r2SCAN predicts that LiSrBi2I [P4/nmm] has a width of the hyperbolic range of photon energy of 1.41 eV, a chroma C* of 14, a lightness L* of 83, a redness a* of -1, a yellowness b* of 14 and a least plasma energy over polarisations of 0.36 eV. r2SCAN predicts that LiAlTe₂O₆ [P2₁/c, no. 14] has a density of 5.49 g/cm³, an energy above competing phases of 79 meV/atom and a cohesive energy of 4.44 eV/atom. r2SCAN predicts that LiCaF3 [Pm-3m] has an electronic permittivity by r2SCAN of 2.33. r2SCAN+rVV10 predicts that hexagonal magnesium boron nitride has a volume of 12.3 Å³/atom. As measured, Mg3BN3 (P63/mmc) has a volume of 12.46 Å³/atom (diffraction). r2SCAN gives Tl₄TmNa₃ [I-4m2, no. 119] an energy of formation of -0.25 eV/atom. r2SCAN+rVV10 gives LuSeCl [Pmmn, no. 59] a hole mass in the heaviest direction of 37.59 mₑ, a holes' distance to the next band at their edge of 0.38 eV, an electrons' least distance to the next band, among the states near their edge of 0.00 eV, a holes' least distance to the next band, among the states near their edge of 0.30 eV, an electron mass in the lightest direction within the layers of 0.84 mₑ and a ratio of the heaviest to the lightest electron mass within the layers of 1.2. r2SCAN gives Li₂SeO₄·H₂O [P1, no. 1] an energy of formation of -1.40 eV/atom. As measured, Li2SeO4(H2O) (P21) has a formation enthalpy of -1420 kJ/mol (single crystal, 298.15 K, solution calorimetry). r2SCAN gives KB5C [P4/nmm] (remark: without LO-TO splitting) a top optical phonon of 1259 cm-1. r2SCAN gives MgH2 [R3] a hydrostatic piezoelectric coefficient of 1.2 pC/N, a least principal strain coefficient in a field along the polar axis of 0.4 pC/N, a largest piezoelectric shear coefficient of 5.9 pC/N and a largest coupling of a shear thickness vibration of 1.2 %. the Bethe-Salpeter equation (on r2SCAN's bands) predicts that SnMg₂Cl₆ [P-31m, no. 162] has a binding energy of the lowest singlet exciton by the Bethe-Salpeter equation of 0.856 eV, a height of the first bright exciton above the lowest singlet of 0.000 meV, a total oscillator strength of the first bright exciton of 0.46 per nm³, a best-polarised oscillator strength of the first bright exciton of 1.4 per nm³ and a height of the lowest singlet exciton above the lowest triplet of 1114.3 meV. r2SCAN predicts that KIrS2 [R-3m] has a net moment of 0.00 μB/atom. r2SCAN predicts that Sn₃PtBa [I4mm, no. 107] has a volume of 27.1 Å³/atom. r2SCAN predicts that barium iron tantalate [P4/mmm, no. 123] has an energy of formation of -2.91 eV/atom. r2SCAN predicts that Pt₃Y₅ [P4/ncc, no. 130] (remark: the magnetic order is undecided) has a net moment of 0.05 μB/atom. r2SCAN gives Al₉Ir₃Ca₂ [Cmcm, no. 63] a net moment of 0.00 μB/atom. r2SCAN gives IrLaSi [P2₁3, no. 198] a shear modulus of 23 GPa and a Young's modulus of 66 GPa. r2SCAN+rVV10 gives ScRu2Sb [Fm-3m] a volume of 15.8 Å³/atom. r2SCAN predicts that PbHgP2Se6 [P-1] has an electronic permittivity of 7.71, a lowest optical vibration at Γ of 24 cm⁻¹ and a highest vibration at Γ, with the longitudinal shift of 477 cm⁻¹. r2SCAN+rVV10 predicts that tritin octafluoride [P2₁/c, no. 14] has a highest vibration at Γ, without the longitudinal shift of 581 cm⁻¹, a scattering efficiency of the strongest Raman line between 120 and 400 cm⁻¹ of 12.1 10⁻⁹ per cm and steradian, a scattering efficiency of all the Raman lines between 120 and 400 cm⁻¹, longitudinal ones aside of 77.9 10⁻⁹ per cm and steradian and a share of the strongest Raman line between 120 and 400 cm⁻¹ in the spectrum's area of 3 %. PBEsol, quasi-harmonic to first order gives Rh₃RuAs₁₂ [R-3, no. 148] a mean linear thermal expansion at 300 K by PBEsol of 6.9 10⁻⁶/K, a mean linear thermal expansion from 300 to 1000 K by PBEsol of 7.5 10⁻⁶/K, a mean Grüneisen parameter at 300 K by PBEsol of 1.32 and a thermal pressure coefficient at 300 K by PBEsol of 2.70 MPa/K. PBEsol predicts that Tl₄Pd₃Rb₂ [R-3m, no. 166] has an energy of formation of -0.07 eV/atom. r2SCAN+rVV10 predicts that GaHg₂Te₃I [P1, no. 1] has a density of 6.81 g/cm³ and a cohesive energy of 2.22 eV/atom. r2SCAN gives HgCaOBr₂ [P2₁/m, no. 11] an electronic permittivity by r2SCAN of 3.82. a calculation of effective masses (r2SCAN on PBE0's structure, without spin-orbit coupling) gives Mg5CdTe2O12 [P1] an electron mass in the lightest direction of 0.37 mₑ, an electron mass in the heaviest direction of 0.41 mₑ, a density-of-states mass of the electrons of 0.39 mₑ, an electrons' distance to the next band at their edge of 1.99 eV, an electrons' least distance to the next band, among the states near their edge of 1.88 eV and a distance from the electrons' edge to the other spin's of 0.00 eV. at 0 K, r2SCAN gives RbKTeSe2 [Cmc21] a largest clamped Pockels coefficient r of 61.59 pm/V, a largest clamped n³r over the permittivity along the field of 107.7 pm/V and a clamped n³r in the best direction of 1337.3 pm/V. isotropic Eliashberg theory in PBEsol gives Pb₂AuMg₆ [P-62m, no. 189] a superconducting temperature by isotropic Eliashberg theory of 0.1 K. r2SCAN+rVV10 predicts that NbHgS₂ [Pmc2₁, no. 26] has a volume of 21.4 Å³/atom. r2SCAN gives K7Li4Ca4Au4 [I4/mmm] a net moment of 0.00 μB/atom. HSE06 with spin-orbit coupling gives MgBiI₂ [R-3m, no. 166] a band gap by HSE06 with spin-orbit coupling of 0.59 eV and a topological band gap by HSE06 of 0.59 eV. HSE06 predicts that anorpiment (As2S3) [P-1] has a calculated least direct gap of 2.90 eV. Experiment gives As2S3 (phase not stated) a smallest direct gap of 2.9 eV (single crystal, optical absorption and reflectivity). r2SCAN gives GaAuMg [P-62m, no. 189] a net moment of 0.00 μB/atom. r2SCAN+rVV10 gives LiCd2InTe4 [I-42m] an energy of formation of -0.63 eV/atom.